DFT results

ordered GaTe$_{0.5}$Se$_{0.5}$ (Fmmm), +0.5% (001) biaxial strain
functional: WC
remark: doubtful: the gap is so narrow that the bands may be crossed or inverted
calculated smallest direct gap: 0.077 eV
measured: GaTe0.5Se0.5 (alloy, monoclinic, C2/m): band gap 1.8 eV (nanostructure, photoluminescence)

KCuO (I4/mmm)
functional: RPBE
calculated smallest direct gap: 1.436 eV

CdSn$_{3}$O$_{4}$ (Cm)
functional: DFT-r2SCAN
calculated smallest direct gap: 1.171 eV

SnHfS$_{4}$ (Pmn2$_{1}$), at a pressure of 20 GPa
functional: DFT-PBE
calculated smallest direct gap: 0.440 eV